How well do first-principles methods describe C8H8N2O4S2 (P21/c)?

Volume
- calculated, r2SCAN+rVV10: 10.51 Å³/atom
- measured: 11.02 Å³/atom (293 K, diffraction)